DFT results

With PBEsol, we obtain for Au2HgSiS3Se (space group Cm) (remark: doubtful: it relaxed to a cell whose proportions differ from the given one's by over 8%; without LO-TO splitting) a top optical phonon of 491 cm-1.
Calculations on Au3B2 (gold boride) (space group R-3c) with HSE06 yield a calculated band gap of 0.00 eV.
With HSE06, we obtain for ZnPb2Sn2Te5 (zinc lead tin telluride) (space group Imm2) an energy of formation of -0.32 eV/atom.
Calculations on Sc3CoAl3Ge2 (space group P-62m) (+0.5% biaxial strain in the (10-10) plane) with r2SCAN (remark: without LO-TO splitting) yield a top optical phonon of 387 cm-1.
Calculations on TiTaN2 (titanium tantalum nitride) (space group P-3m1) with PET-OMAD-S (machine-learned potential) yield a volume of 10.1 Å³/atom.
With PBEsol, we obtain for RbAgTe (rubidium silver telluride) (space group P-6m2) (remark: without LO-TO splitting) a top optical phonon of 144 cm-1.
With SCAN+rVV10, we obtain for GeBiTe3 (space group R-3) (on the lattice of SiBiTe3) a calculated band gap of 0.45 eV.
With PET-OMat-S (machine-learned potential), we obtain for InGa3BAs5 (space group R3m) a bulk modulus of 62 GPa.
With PBEsol, we obtain for Mn4Al3Si (space group P4/mmm) an elastic constant C13 of 161.3 GPa, an elastic constant C33 of 194.3 GPa, an elastic constant C44 of 132.3 GPa, a largest spin moment on one atom of 1.936 μB, a Poisson's ratio (Hill average) of 0.317 and a longitudinal speed of sound in a polycrystal of 6.942 km/s.
With mBEEF, we obtain for BaPdGeSi2 (space group I4mm) a density of states within about 0.2 eV of the Fermi level of 0.346 states/eV per atom.
Calculations on NiRh2Zn3 (space group P4/mmm) with SevenNet-0 (machine-learned potential) yield an energy of formation of -0.38 eV/atom.
Calculations on Ga2Al3P3As2 (space group R3m) (under biaxial strain of -1% in the (0001) plane) with PBEsol yield an energy relative to the unstrained cell of 2.402 meV/atom and a mean in-plane stress, positive in tension of -1.834 GPa.
With revTPSS, we obtain for the W-Pd-Pt compound WPdPt (space group Cmcm) (under biaxial strain of +3.6% in the (100) plane) a density of states within about 0.2 eV of the Fermi level of 0.656 states/eV per atom.
Calculations on Sb2S2Te (space group R-3m) with r2SCAN+D3(BJ) yield a lattice constant a of 4.019 Å, a lattice constant c of 28.70 Å, a density of 5.401 g/cm³, a mean distance to the nearest neighbour of 2.772 Å, a shortest distance from Sb to its first shell of neighbours of 2.684 Å and a longest distance from Sb to its first shell of neighbours of 2.684 Å.
With r2SCAN+D4, we obtain for α-N (space group Pa-3) (at 1 GPa) a calculated band gap of 7.74 eV. Experiment gives N2 (Pa-3) an optical gap of 8.5 eV (film, 6 K, VUV absorption).
Calculations on SnGe3 (space group P3m1) (-3% uniaxial strain along [11-20]) with HSEsol yield a calculated band gap of 0.00 eV.
With PBEsol, we obtain for the Pd-Ag-Al compound PdAgAl2 (space group P4/mmm) a volume of 14.9 Å³/atom.
Calculations on the Sc-Pd-Ni compound Sc3Pd2Ni (space group P4/mmm) with MACE-MPA-0 (machine-learned potential) yield a shear modulus (Hill average) of 38.93 GPa, a Young's modulus (Hill average) of 103.9 GPa, an elastic constant C11 of 150.5 GPa, an elastic constant C12 of 78.00 GPa, an elastic constant C13 of 82.35 GPa and an elastic constant C33 of 153.2 GPa.
With evGW@r2SCAN, we obtain for Ag2HgCl2Br2 (space group C2) a calculated smallest direct gap of 3.587 eV.
With SOGGA, we obtain for K3Na3Sb2AsH3 (space group R3) (remark: doubtful: it includes the strain energy of another functional's geometry) an energy of mixing from KNaSbH and KNaAsH in the P3m1 structure of 2.004 meV/atom.
Calculations on NaCuHgSnSe4 (space group I-4) (under biaxial strain of +2.4% in the (110) plane) with SevenNet-0 (machine-learned potential) (remark: without LO-TO splitting) yield a top optical phonon of 191 cm-1.
Calculations on Ga2SbS4 (space group I4/m) (under biaxial strain of +0.8% in the (001) plane) with PBEsol (remark: without LO-TO splitting) yield a top optical phonon of 384 cm-1.
Calculations on CsVN2 (cesium vanadium nitride) (space group Fd-3m) with rev-vdW-DF2 yield a volume of 18.3 Å³/atom.
Calculations on CsRbLi2Hg2Se4 (space group Cmm2) with PBEsol yield a volume of 28.6 Å³/atom.
With r2SCAN+D3(BJ)-ATM, we obtain for Sn2SiGeO8 (space group I-4m2) a volume of 10.9 Å³/atom.
With r2SCAN, we obtain for Li2CdSnTe4 (lithium cadmium tin telluride) (space group I-42m) a density of 4.753 g/cm³, a mean distance to the nearest neighbour of 2.760 Å, a lattice constant a of 6.390 Å and a mean distance from the Li site to its 4 nearest neighbours of 2.741 Å.
With vdW-DF3-opt1, we obtain for the Ta-Rh-Al compound TaRh2Al (space group P4/mmm) an energy of formation of -0.81 eV/atom.
With HSE06, we obtain for ScAlWO6 (scandium aluminum tungsten oxide) (space group P-31c) an energy of formation of -2.71 eV/atom.
Calculations on IrRhP2S2 (space group P21) with MACE-MPA-0 (machine-learned potential) yield an energy of formation of -0.73 eV/atom.
Calculations on the Ba-Au-Bi compound Ba2AuBi (space group Fm-3m) with PET-OMat-S (machine-learned potential) yield a volume of 37.4 Å³/atom.
Calculations on tetragonal potassium niobate (-1.5% uniaxial strain parallel to [001]) with optB88-vdW (remark: without LO-TO splitting) yield a top optical phonon of 562 cm-1. Experimentally, unstrained KNbO3 (orthorhombic perovskite, Amm2) has a highest zone-centre phonon of 601 cm⁻¹ (ceramic, Raman).
With r2SCAN+rVV10, we obtain for RuOI2 (space group Immm) a volume of 24.3 Å³/atom.